ordered Al$_{1.5}$Ga$_{0.5}$O$_{3}$ [Pc, No. 7], -1% uniaxial strain along [010] | r²SCAN | cell volume per atom: 8.5 Å³/atom
YLuPAsO$_{8}$ [I$\bar{4}$m2, No. 119] | SevenNet-0+D3(BJ) (machine-learned potential) | cell volume per atom: 12.3 Å³/atom
Mg$_{3}$NiO$_{4}$ [Pm$\bar{3}$m, No. 221], +3% uniaxial strain along [110] | PBEsol | cell volume per atom: 9.3 Å³/atom
Na$_{2}$AgCl$_{3}$ [Immm, No. 71], -1% biaxial strain in the (001) plane | PBEsol+D3(BJ) | cell volume per atom: 20.0 Å³/atom
ScIn$_{2}$N$_{3}$ [P3m1, No. 156], -2% biaxial strain in the (0001) plane | PET-MAD-S 1.6 (machine-learned potential) | cell volume per atom: 14.9 Å³/atom
Ag$_{4}$Ge$_{2}$S$_{2}$Te$_{3}$Se [P1, No. 1] | LDA | cell volume per atom: 25.5 Å³/atom
Ta$_{2}$ZnAl [Amm2, No. 38] | HSE06 | cell volume per atom: 16.3 Å³/atom
Mg$_{4}$Zn$_{2}$In [R$\bar{3}$m, No. 166] | r²SCAN | cell volume per atom: 20.7 Å³/atom
Y$_{2}$CuGa [Fm$\bar{3}$m, No. 225] | LDA | cell volume per atom: 20.5 Å³/atom
MgLa$_{2}$SnO$_{6}$ [R$\bar{3}$, No. 148], +0.8% uniaxial strain along [0001] | r²SCAN | cell volume per atom: 13.0 Å³/atom
beta-MoB2 [R-3m] | PET-MAD-S 1.6 (machine-learned potential) | cell volume per atom: 9.1 Å³/atom [expt.: MoB2 (P6/mmm): volume 8.14 Å³/atom (diffraction)]
Mg$_{2}$CdZnO$_{4}$ [R$\bar{3}$m, No. 166] | PBEsol | cell volume per atom: 10.3 Å³/atom
Ta$_{2}$CrMn$_{2}$Fe [C2/m, No. 12] | PET-OMat-S (machine-learned potential) | cell volume per atom: 13.2 Å³/atom
BaMg2O3 [Immm] | r²SCAN | cell volume per atom: 13.2 Å³/atom
rutile-type ruthenia, +1% biaxial strain in the (110) plane | PBEsol | cell volume per atom: 10.4 Å³/atom [expt.: unstrained RuO2 (P42/mnm): volume 10.45 Å³/atom (diffraction)]
zinc blende ZnSe [F$\bar{4}$3m, No. 216] | BEEF-vdW | cell volume per atom: 24.1 Å³/atom [expt.: volume 22.76 Å³/atom (diffraction)]
Ag$_{2}$Al$_{2}$STe$_{3}$ [C2, No. 5], at 1.5 GPa | PBEsol | cell volume per atom: 26.5 Å³/atom
Mg$_{2}$La$_{2}$Ag$_{2}$SiGe$_{3}$ [C2, No. 5] | SevenNet-0 (machine-learned potential) | cell volume per atom: 21.4 Å³/atom
Cu2GaAsSe4 [I-42m] | mBEEF | cell volume per atom: 23.2 Å³/atom
ordered Si$_{0.5}$Ge$_{0.5}$ [P$\bar{3}$m1, No. 164], -0.75% biaxial strain in the (0001) plane | HSE06 | cell volume per atom: 21.1 Å³/atom
Ca$_{3}$PbSe$_{4}$ [Pmmm, No. 47] | r2SCAN+SOC | cell volume per atom: 27.1 Å³/atom
BaTa$_{2}$F$_{6}$ [P$\bar{3}$1m, No. 162] | r²SCAN | cell volume per atom: 14.9 Å³/atom
Ta$_{2}$Mo$_{3}$ [Fmmm, No. 69] | HSEsol | cell volume per atom: 16.0 Å³/atom
D019 WCo3 [P63/mmc], -1% biaxial strain in the (0001) plane | EAM (force field) | cell volume per atom: 12.0 Å³/atom [expt.: unstrained WCo3 (P63/mmc): volume 11.69 Å³/atom (diffraction)]